Simulation summary

YCrS₃ (Pnma); r²SCAN; volume per atom: 19 A^3/atom
Lu₂Mg₃Sn₃ (P4/mmm); r²SCAN; volume per atom: 26 A^3/atom
RbK₂Cd₃Sb₃ (P6̄m2); HSEsol; volume per atom: 35 A^3/atom
BeSiN₂ (Cm); HSE; volume per atom: 8 A^3/atom [experimental value: BeSiN2 (Pna21): volume 8.36 Å³/atom (diffraction)]
VMoO₅ (Ama2); r²SCAN; volume per atom: 21 A^3/atom [experimental value: VMoO5 (P4/n): volume 13.30 Å³/atom (diffraction)]
Na₂HgPdF₆ (P2₁/c); r²SCAN; volume per atom: 14 A^3/atom
Lu2Au2Sn (P42/mnm); GGA-PBE; volume per atom: 23 A^3/atom
MgAu₂Sn (Fm3̄m); GGA-PBE; volume per atom: 20 A^3/atom